Simulation summary

Task: estimate the r²SCAN result for RuAl31O48 [No. 146].
Answer: rigidity modulus 154 GPa and modulus of elasticity 386 GPa

Q: What does r²SCAN give for a Hf3Ge(101) slab [No. 86]?
A: The specific surface energy is 2.02 J m⁻².

Q: What does rev-vdW-DF2 give for Zr3Te2 [No. 139]?
A: The formation energy from the elements is -0.74 eV atom⁻¹.

Task: estimate the HSE06+D3 result for CdAg2GeTe3Se [No. 8].
Answer: atomic volume 29.1 Å³ per atom

Task: estimate the an independent-particle absorption spectrum (r2SCAN+rVV10, shifted to HSE06's gap) result for KGd(CO3)2 [C2/c] (gap: HSE06, wavelength: 589, thickness: 500).
Answer: calculated absorption onset relative to the band gap 0.08 eV, refractive index at 589 nm 1.66 and refractive-index anisotropy at 589 nm 0.129

Q: What does a hydrogen-like model (on r2SCAN+rVV10's band mass) give for interstitial Br in HgGaSbTe [R3m] (remark: a hydrogen-like estimate)?
A: The donor ionization energy is 0.00 eV and the ionization energy of the deepest defect level, measured from the nearer band edge is 0.00 eV.

Task: estimate the r²SCAN result for the (110) surface of Al2SeS2 [I41md].
Answer: ionization energy 6.04 eV

Task: estimate the r²SCAN result for the (10-11) surface of Ta2FeAl3 [P63/mmc].
Answer: WF 4.29 eV

Task: estimate the r²SCAN result for WLuN3 [No. 15].
Answer: total magnetic moment per atom 0.00 μB per atom

Task: estimate the HSE06 result for AlSb3O6 [No. 36].
Answer: HSE06 conduction-band complexity factor 2.6, me* (HSE06, lightest direction) 0.70 mₑ, HSE06 conduction-band effective mass in the heavy-mass direction 3.43 mₑ, HSE06 minimum direct CB1–CB2 splitting near the CBM 0.17 eV, assured electron Fermi-surface complexity factor Nv*K* at the HSE06 level 1.6 and assured electron density-of-states effective mass (HSE06) 1.85 mₑ

Task: estimate the r²SCAN result for a Hf2SrN3(10-12) slab [No. 164].
Answer: specific surface energy 1.18 J m⁻²

Q: What does HSE06 give for Y2CaO4 [No. 227]?
A: The calculated electronic band gap is 5.85 eV.

Task: estimate the PBE0 result for Sr24Ca7HgO32 [R3m] (no spin).
Answer: atomic volume 16.4 Å³ per atom

Q: What does r²SCAN give for an Al2Cu4Ti3(110) slab [No. 63]?
A: The specific surface energy is 2.01 J m⁻².

Task: estimate the HSE06 result for Ba2ZnTeO6 [Fm-3m].
Answer: atomic volume 13.5 Å³ per atom

Experiment gives FeBiO3 (R3c) a density of 8.31 g/cm³ (polycrystal, pycnometer).
Q: What does r2SCAN+U give for FeBiO3 [No. 148]?
A: The calculated density is 6.66 g/cm^3 and the energy above the convex hull of competing phases is 72 meV per atom.

As measured, LaMnO3 (Pnma) has an ordered moment of 3.7 μB (for Mn).
Q: What does r²SCAN give for LaMnO3 [Pnma]?
A: The maximum magnetic moment on an individual atom is 3.39 μB, the saturation magnetic polarisation Js is 0.78 T, the spin polarization ratio at the Fermi energy (absolute value) is 100 % and the ferromagnetic stabilization energy relative to the lowest competing magnetic order is 30 meV per magnetic atom.

Q: What does r²SCAN give for PdMgY4 [No. 216]?
A: The calculated density is 4.82 g/cm^3, the energy above the convex hull of competing phases is -11 meV per atom, the energy of cohesion is 4.08 eV atom⁻¹ and the density of states at the Fermi energy is 1.03 per eV per atom.

Q: What does r²SCAN give for a V5CAs3(10-10) slab [No. 193]?
A: The WF is 4.74 eV.

Task: estimate the r²SCAN result for orthorhombic Sr2Si.
Answer: total magnetic moment per atom 0.00 μB per atom

Task: estimate the r2SCAN+rVV10 result for the (001) surface of C2N2Se [Cmce].
Answer: specific surface energy 0.06 J m⁻²

In experiments on Ni0.8Mn0.2 (alloy), the ordered moment is 0.98 μB (for Mn, 96 K, in 20 kOe field, neutron diffuse scattering) and the saturation moment per atom is 0.43 μB (96 K, at elevated temperature, not extrapolated to 0 K, magnetization).
Q: What does r2SCAN+rVV10 give for MnNi4 [I4/m]?
A: The maximum magnetic moment on an individual atom is 3.53 μB, the saturation magnetic polarisation Js is 1.37 T, the spin polarization ratio at the Fermi energy (absolute value) is 57 % and the ferromagnetic stabilization energy relative to the lowest competing magnetic order is 56 meV per magnetic atom.

Q: What does the study of a defect (r2SCAN+rVV10, against HSE06's band edges) give for interstitial S in Ga4Sb3As [P-43m]?
A: The defect formation energy (DFE) with EF at the center of the band gap, under defect-favoring growth conditions is 2.24 eV and the midgap interstitial formation energy E_form relative to the elemental phase is 1.11 eV.

Task: estimate the r²SCAN result for the (101) surface of NiRhGe [Pnma] (no spin).
Answer: WF 4.83 eV

Task: estimate the r²SCAN result for perovskite InGdO3.
Answer: rigidity modulus 64 GPa and modulus of elasticity 170 GPa

Task: estimate the r2SCAN+U (on a learned potential's structures, which DFT didn't relax again where its forces were small, with any size correction from that potential's own relaxations) result for ilmenite-type TiZnO3 (ion: Cu, by: interstitial, directions: 1).
Answer: diffusion barrier of interstitial copper along the most favourable path 0.738 eV

Q: What does HSEsol give for ZnCd2Se2S [No. 36]?
A: The calculated electronic band gap is 1.92 eV.

Task: estimate the r²SCAN result for the (01-15) surface of Ag2Zn(CO3)2 [R-3].
Answer: specific surface energy 0.38 J m⁻²

Task: estimate the r²SCAN result for YZnSn2 [P4/nmm].
Answer: total magnetic moment per atom 0.00 μB per atom

In the lab, SnS (Pnma) shows a volume of 24.54 Å³/atom (diffraction).
Q: What does optB86b-vdW give for alpha-SnS [Pnma]?
A: The atomic volume is 24.4 Å³ per atom.

Task: estimate the r²SCAN result for AlPtAc [No. 198].
Answer: atomic volume 25.6 Å³ per atom

Q: What does an optimally tuned hybrid (PBE-based, with a spin-orbit correction) give for AlCd2BiO6 [No. 146]?
A: The offset of the lowest direct gap above the band gap, calculated with the optimally tuned hybrid is 0.08 eV.